Crystal; Symmetry; Functional; Result; measured
pseudo-scheelite CsReO4; -; r2SCAN shifted to the HSE06 gap; "refractive index extrapolated to infinite wavelength 1.79; electronic contribution to the dielectric constant 3.19; n(589 nm) 1.82; double refraction at long wavelengths 0.005; birefringence at 589 nm 0.006; Abbe number 35"; -
magnesium manganese silicide MgMn6Si6; P6/mmm; DFT-r2SCAN; "plasma energy 2.61 eV; root-mean-square Fermi velocity 2.74 ×10⁵ m/s; ρ·λ 21.6 ×10⁻¹⁶ Ω m²; ħω_p,min 2.00 eV; maximum plasma frequency 2.86 eV; resistivity–mean free path product along the best axis 17.9 ×10⁻¹⁶ Ω m²"; -
MgGeB2O6; C2/c; DFT-r2SCAN; volume 8.7 Å³/atom; -
yttrium cobalt arsenide Y6CoAs2; Imm2; DFT-r2SCAN; magnetization M 0.42 μ_B/atom; -
zinc selenide ZnSe; R3m; DFT-r2SCAN; "Zn 3d orbital occupancy per atom 10; centre of gravity of the occupied Zn 3d states with respect to the top of the valence band -6.43 eV; Se 4p orbital occupancy per atom 5.2; centre of gravity of the occupied Se 4p states with respect to the top of the valence band -2.50 eV"; -
antiferroelectric orthorhombic NaNbO3; Pbcm; DFT-r2SCAN; volume 11.9 Å³/atom; volume 11.88 Å³/atom (diffraction)
Pd4Cu3Ga intermetallic; I4/mmm; DFT-r2SCAN; "absorptive part of the interband relative permittivity at 3 eV 10; absorptive part of the interband relative permittivity at 5 eV 5.4"; -
PrCr2Si2C; P4/mmm; DFT-r2SCAN; "absorption cross section per particle volume (C_abs/V) for a small sphere immersed in water, 400 to 700 nm 13 μm²/μm³; absorption cross section per particle volume (C_abs/V) for a small sphere immersed in water, 700 to 1350 nm 5.6 μm²/μm³"; -